Computed values

When Cs2Cd2PSb (space group P4mm) is calculated with PET-OMat-S (machine-learned potential), the energy of formation is -0.35 eV/atom.
When CsKNb2N4 (space group F-43m) is calculated with PBEsol, the volume is 21.4 Å³/atom.
We ran SCAN+rVV10 on rutile-type ZrO2 (space group P42/mnm) (remark: doubtful) and found that its mean electron mass is 0.79 m_e.
We ran HSE06+BSE on KLuF4 (space group P4/mmm, no. 123) and found that its median energy of the optical transitions is 11.78 eV.
We ran r2SCAN on Cu4PtNiLa2 (space group Pm, no. 6) (1 + 1 superlattice) and found that its density of states within about 0.4 eV of the Fermi level is 0.487 states/eV per atom.
When Ru3V (space group Pm-3m, no. 221) is calculated with RPA@r²SCAN, the energy of formation is -0.10 eV/atom.
When PbSrH2O2ClBr (space group P3m1, no. 156) (2 + 2 superlattice) is calculated with DD-RSH-CAM, the calculated band gap is 5.02 eV.
We ran GLLB-SC on Bi2Zn2CaBaH2 (space group Pm, no. 6) (2 + 2 superlattice) and found that its hole mass (harmonic mean over directions) is 0.068 m_e.
When ZnCN2 (space group R-3m, no. 166) is calculated with r2SCAN, the median energy of the optical transitions is 7.356 eV.
We ran SevenNet-0 (machine-learned potential) on PtTiGeSi (space group Pm, no. 6) and found that its energy of formation is -0.58 eV/atom.
In experiments on CuO (C2/c), the shear modulus is 47 GPa (polycrystal, measured elastic data extrapolated to full density) and the Young's modulus is 125 GPa (polycrystal, measured elastic data extrapolated to full density). When CuO (space group P4_2/mmc, no. 131) is calculated with MACE-MPA-0 (machine-learned potential), the shear modulus (Hill average) is 26.76 GPa, the Young's modulus (Hill average) is 75.20 GPa, the elastic constant C11 is 175.9 GPa, the elastic constant C12 is 72.95 GPa, the elastic constant C13 is 110.2 GPa and the elastic constant C33 is 321.6 GPa.
We ran MVS on ordered NdCd0.5Hg0.5 (space group P4/mmm, no. 123) (1 + 1 superlattice) and found that its density of states within about 0.4 eV of the Fermi level is 2.684 states/eV per atom, its spin polarisation near the Fermi level is 77.67 % and its largest spin moment on one atom is 3.462 μB.
We ran r2SCAN on La2Co2Si3Ge3 (space group Pmn21) (2 + 2 superlattice) and found that its mean distance from Ge to its nearest neighbour is 2.333 Å.
We ran RPA@r²SCAN on LiBS2 (space group I-42d, no. 122) and found that its energy of formation is -1.04 eV/atom.
When RuMoSi (space group P-6m2, no. 187) is calculated with TPSS, the density of states within about 0.4 eV of the Fermi level is 0.480 states/eV per atom.
When L12 Pd3Ti (space group Pm-3m, no. 221) is calculated with PBEsol, the density of states within about 0.4 eV of the Fermi level is 0.865 states/eV per atom.